Nb5Sn3C [P63/mcm] | PBEsol | ΔH_f: -0.33 eV atom⁻¹
zircon-type ScVO4 [I41/amd], -1.5% biaxial strain in the (110) plane | MACE-MPA-0 (machine-learned potential) | energy relative to the unstrained structure: 3.741 meV per atom | avg. in-plane stress (+ = tension): -3.308 GPa
Ta3Nb4Ir6 [R-3m, #166] | PET-OMat-S (machine-learned potential) (remark: without LO-TO splitting) | ω_max(Γ): 257 cm-1
FeMg6Ge2 [P-62m, #189], -4.5% (11-20) biaxial strain | r2SCAN | density of states within about 0.2 eV of the Fermi energy: 0.351 states/eV per atom | near-E_F spin polarization: -13.21 % | largest atomic spin magnetic moment: 2.647 μB | avg. in-plane stress (+ = tension): -6.773 GPa
Au3Ge [Pmmn, #59] | PBEsol | ΔH_f: 0.03 eV atom⁻¹
ordered Al0.5Ga0.5Sb0.75As0.25 [P3m1, #156] | PBEsol+D3(BJ) (remark: doubtful: it includes the strain energy of another functional's geometry) | ΔH_f: -0.09 eV atom⁻¹
Al3B3N3SbP2 [P31m, #157], -0.75% (0001) biaxial strain | GW (G0W0 from HSE06) | computed direct band gap: 1.776 eV | median optical transition energy: 6.917 eV
SnPb2STe2 [C2/c, #15] | PBEsol (remark: doubtful: it relaxed to a cell whose proportions differ from the given one's by over 8%) | ΔH_f: -0.37 eV atom⁻¹
TaRuCoGa [F-43m, #216] | PBEsol | lattice parameter along the a axis: 6.025 Å | crystal density: 12.47 g/cm^3 | mean NN distance: 2.609 Å
Ta3Zr2CN4 [P3m1, #156] | BEEF-vdW | volume per atom: 11.7 Å^3/atom
La2Y3LuO9 [P3m1, #156] | AM05 (remark: doubtful) | electron effective mass m*: 1.07 mₑ
TaCo3 [Pmmn] | PET-OMat-S (machine-learned potential) | volume per atom: 12.1 Å^3/atom [observed: TaCo3 (Pm-3m): volume 12.36 Å³/atom (diffraction)]
Au3Mg [I4/mmm, #139] | OFR2 | volume per atom: 16.9 Å^3/atom [observed: Au3Mg (Cmcm): volume 16.92 Å³/atom (diffraction)]
AgH4WNTe4 [I-4] | HSE06+D3 | volume per atom: 21.7 Å^3/atom
TiSnPtS6 [P3m1], -0.8% biaxial strain in the (0001) plane | HSE06 | computed direct band gap: 1.297 eV
ZrTiTe4 [P2/m], -1.2% biaxial strain in the (100) plane | HSE06+D3(BJ) | computed E_g: 0.00 eV
CoPtNi6Si8 [Pm, #6] | LDA | density of states within about 0.4 eV of the Fermi energy: 0.273 states/eV per atom
ZnSe [P42/mnm, #136], -1.5% (100) biaxial strain | PBEsol | harmonic mean of the directional hole effective masses: 0.296 mₑ | energy relative to the unstrained structure: 1.819 meV per atom | avg. in-plane stress (+ = tension): -0.787 GPa [observed: unstrained ZnSe (zincblende, F-43m): hole mass 0.6 m_e (300 K)]
Ti4Ru2NiAl9 [P4mm, #99] | HSE12s | density of states within about 0.4 eV of the Fermi energy: 0.498 states/eV per atom
Li2SiSeO6 [R3, #146] | mBEEF | ΔH_f: -1.94 eV atom⁻¹
Sc2Fe17 [R-3m, #166] | HSE06 | density of states within about 0.4 eV of the Fermi energy: 0.348 states/eV per atom | near-E_F spin polarization: -41.21 % | largest atomic spin magnetic moment: 3.000 μB
FeCo2Pt [P4/mmm, #123] | r2SCAN | net magnetization: 1.76 μ_B/atom
CaSnO3 [R-3, #148], under biaxial strain of -4.5% in the (0001) plane, other dimensions fixed | PBEsol+D3(BJ) | electron effective mass m*: 0.39 mₑ
Sc2CoPb [P4/mmm, #123] | MGGAC (remark: doubtful) | density of states within about 0.2 eV of the Fermi energy: 0.514 states/eV per atom | largest atomic spin magnetic moment: 1.351 μB